Simulation summary

InN8Sc7 (space group I4/mmm) was studied in SevenNet-l3i5+D3(BJ) (machine-learned potential), where its lowest optical phonon at the zone centre (negative if imaginary) equals 134.4 cm⁻¹.
Within LDA, Cu2HgGeSe3Te (space group Cm) is found to have a density of states within about 0.4 eV of the Fermi level of 0.134 states/eV per atom.
AgBr6LiTe (space group R3) was studied in TASK (remark: doubtful), where its hole mass (harmonic mean over directions) equals 4.227 m_e.
Bi2CaLi2Sr (space group P-3m1) was studied in GGA-PBEsol, where its volume equals 26.8 Å³/atom.
Measurements on LaO4V (P21/c) find a volume of 13.91 Å³/atom (diffraction). LaO4V (space group I41/a) was studied in r²SCAN, where its volume equals 13.5 Å³/atom.
Cl5CoFSn (space group P1) was studied in PET-OMat-S (machine-learned potential), where its volume equals 22.6 Å³/atom.
Within HSE12s, PdPtTi (space group P4/nmm) is found to have a computed band gap of 0.00 eV.
Within r2SCAN+D3(BJ), MgO6Sb2 (space group C2/m) (remark: without LO-TO splitting) is found to have a top optical phonon of 822 cm-1.